Within DFT-r2SCAN, a neutral Al monovacancy in Al₃N₅Sr₃ in #2 (Al-rich conditions) is found to have a defect formation enthalpy ΔHf of 7.39 eV.
Within DFT-r2SCAN, the (31-2) surface of Sc4Se3S2 in C2/m is found to have a γ_surf of 0.51 J m-2.
Within DFT-r2SCAN, LaPd₃Pt₂ in #191 is found to have a G of 56 GPa and an E-modulus of 151 GPa.
Within r2SCAN+rVV10, MoS₂Se₂V in #187 is found to have a mass density of 5.33 g/cm^3, a ΔE vs. competing phases of 39 meV/atom, an E_coh per atom of 4.64 eV/atom and a DOS(EF) of 0.21 per eV per atom.
Within r2SCAN+rVV10, CaPbPd in #62 (spin-unpolarized) is found to have a mass density of 8.37 g/cm^3, an E_coh per atom of 3.95 eV/atom and a DOS(EF) of 0.421 per eV per atom.
Within DFT-r2SCAN, the (02-21) surface of Ti3Ru4Si in R-3m is found to have a γ_surf of 3.02 J m-2.
K on Ca's site in CaO3 in Aea2 was studied in derived from HSE06, and from the study of a defect (r2SCAN, against HSE06's band edges, with one trapped carrier's self-interaction removed), where its energy separation between the dopant's acceptor level and the closer band edge equals 1.36 eV.
Mo4Cr5 in I4/mmm was studied in DFT-r2SCAN, where its Wulff shape elongation equals 1, its ECS flatness equals 1.01, its average surface energy γ_avg of the Wulff particle equals 2.77 J m-2 and its formation energy of a 5 nm nanoparticle equals 0.430 eV/atom.
LaO₂Rb in #166 was studied in DFT-r2SCAN, where its incompressibility equals 71 GPa.
BiSb3S6 in Pmc21 was studied in G0W0@r2SCAN, where its calculated direct–fundamental quasiparticle gap difference (G₀W₀, electron–hole interaction neglected) equals 0.00 eV.
La₃O₃Sb in #12 was studied in DFT-HSE06, where its calculated Eg equals 1.27 eV.
Within vdW-DF3-opt2, ZrPdSn in F-43m is found to have a net magnetization of 0.00 Bohr magnetons per atom.
AgTh₂ in #140 was studied in r2SCAN+rVV10, where its V/N equals 27.5 Å3/atom. Experimentally, AgTh2 (I4/mcm) has a volume of 28.06 Å³/atom (diffraction).
Within DFT-r2SCAN, a neutral In monovacancy in TlSe-type InTe₂Tl (In-rich conditions) is found to have a defect formation enthalpy ΔHf of 3.00 eV.
AuGe₄Na₃ in #59 was studied in DFT-r2SCAN, where its heat of formation equals -0.22 eV/atom.
Within DFT-r2SCAN, AlGeTe₃ in #162 is found to have a heat of formation of -0.30 eV/atom.
Within DFT-HSE06, CdLi₂O₄Ti in #121 is found to have a net magnetization of 0.00 Bohr magnetons per atom.
A Mg interstitial defect in InIr₂O₆ in #11 was studied in DFT-r2SCAN, where its change in cell volume induced by one extra magnesium atom equals 8.5 Å3 and its change in total magnetization of the cell upon insertion of one Mg atom equals 0.66 Bohr magnetons.
The (001) surface of AgTaS3 in Cmcm was studied in RPBE, where its E_ads(H) from RPBE equals 0.45 eV.
Within DFT-r2SCAN, Ge₃PV₁₂ in #47 (remark: the magnetic order is undecided) is found to have a net magnetization of 0.05 Bohr magnetons per atom.
BrOV in #59 was studied in r2SCAN+U+rVV10, where its V/N equals 18.0 Å3/atom. When BrOV (Pmmn) is measured, the volume is 17.92 Å³/atom (diffraction).
Within r2SCAN+rVV10, AgCrP₂Se₆ in #15 is found to have an interlayer slip barrier per unit area of 1.63 meV/Å² and a sliding energy barrier (higher value if there are two interlayer gaps) of 1.63 meV/Å².
Within DFT-r2SCAN, a N interstitial defect in Al₇Ta₆ in #166 is found to have an E_bind (single N interstitial) of 0.53 eV, a change in cell volume induced by one extra nitrogen atom of 8.8 Å3 and a change in total magnetization of the cell upon insertion of one N atom of 0.00 Bohr magnetons.
Within DFT-r2SCAN, a neutral N vacancy in Y2ScN3 in Immm is found to have a net magnetic moment of the vacancy supercell relative to the pristine supercell of 0.00 Bohr magnetons.